RbZn4As3 (P4/mmm) / optB88-vdW / cell volume per atom 23.2 Å³ per atom [measured: volume = 22.52 Å³/atom (200 K, diffraction)]
CoNiAl2 (Pm), +0.8% biaxial strain in the (001) plane / DFT (PBEsol) / cell volume per atom 12.2 Å³ per atom
HfNb2N3 (P-3m1) / DFT (PBEsol) / cell volume per atom 10.8 Å³ per atom
In4P2AsSb (R3m) / SevenNet-l3i5 (machine-learned potential) / cell volume per atom 29.6 Å³ per atom
HfTiSe4 (P-3m1), +1% uniaxial strain along [11-20] / rev-vdW-DF2 / cell volume per atom 23.3 Å³ per atom
hexagonal close-packed palladium / DFT (PBE) / cell volume per atom 15.4 Å³ per atom [measured: Pd (Fm-3m): volume = 14.71 Å³/atom (diffraction)]
GaAl2SbAs2 (I-4m2), at 4 GPa / r²SCAN+D3(BJ) / cell volume per atom 23.4 Å³ per atom
RuCoCu4Al6 (P2/m), at 3 GPa / PW91 / cell volume per atom 13.7 Å³ per atom